Nb2CN (Pmm2), -1% biaxial strain in the (100) plane by SevenNet-l3i5 (machine-learned potential) => min. optical phonon freq. at Γ (imag. as negative) 147.2 cm⁻¹
Al3NPSb (Cm), [100] axis strained uniaxially by +1% by DFT-LDA => cell volume per atom 18.1 Å3/atom
NiCoAl5 (R3m) by DFT (PBEsol) => net spin moment 0.07 μB/atom
rock-salt InAs by DFT (PBE) => density 6.626 g/cm³, average distance from each atom to its closest neighbor 2.875 Å, lattice parameter a 5.751 Å, minimum pair distance r_min around In sites 2.875 Å; vs experiment: InAs (cubic -43m, F-43m): density = 5672 kg/m³
NaFeO2 (C2/m) by PET-OMat-S (machine-learned potential) (remark: doubtful) => cell volume per atom 11.0 Å3/atom; vs experiment: NaFeO2 (Pna21): volume = 13.60 Å³/atom (diffraction)
Mg2ZnSn2 (P2/c) by PET-OMAD-S (machine-learned potential) => cell volume per atom 23.2 Å3/atom
Co (Fm-3m) by DFT (PBE) => net spin moment 1.63 μB/atom; vs experiment: saturation moment per atom = 1.7 μB (close-packed cubic)
InGaAl2Sb4 (P-4m2) by DFT (PBE) (remark: doubtful: the gap is so narrow that the bands may be inverted) => electron effective mass m* 0.02 m₀
cubic PbTiO3 (Pm-3m) by r2SCAN meta-GGA (remark: without LO-TO splitting) => highest phonon wavenumber at q = 0 (without LO–TO splitting) 485 cm⁻¹; vs experiment: PbTiO3 (tetragonal perovskite, P4mm): highest zone-centre phonon = 626.8 cm⁻¹ (ceramic, 300 K, unpolarised Raman)
Ge8STe7 (Pmmm) by DFT (PBEsol) => ΔHf -0.09 eV atom⁻¹
C40 VSi2, [11-20] axis strained uniaxially by -0.8% by SevenNet-0 (machine-learned potential) => cell volume per atom 12.8 Å3/atom; vs experiment: unstrained VSi2 (P6422): volume = 12.82 Å³/atom (diffraction)
Sn2GePb5 (P3m1) by DFT (PBE) => near-Fermi-level density of states (DOS, window half-width ≈ 0.4 eV) 0.288 states/eV per atom
VPtS4 (P2/m) by rev-vdW-DF2 => density 5.735 g/cm³, average distance from each atom to its closest neighbor 2.383 Å, lattice parameter a 5.280 Å, b 3.421 Å, cell parameter along the c axis 6.000 Å, angle β between the conventional lattice vectors a and c 90.02 degrees
RhNiAl2 (P4/mmm) by DFT-LDA => near-Fermi-level density of states (DOS, window half-width ≈ 0.2 eV) 0.427 states/eV per atom, Fermi velocity averaged over the Fermi surface 4.763 10⁵ m/s
Ga2PAs (Cm), on the lattice of In2PAs by HSEsol (remark: doubtful: the step to a band edge, which was taken from another method's bands, may not hold here) => calculated energy gap 0.00 eV; vs experiment: unstrained GaP0.5As0.5 (alloy, F-43m): band gap = 2.05 eV
L12 YAl3 by DFT (PBEsol) => compression modulus 81 GPa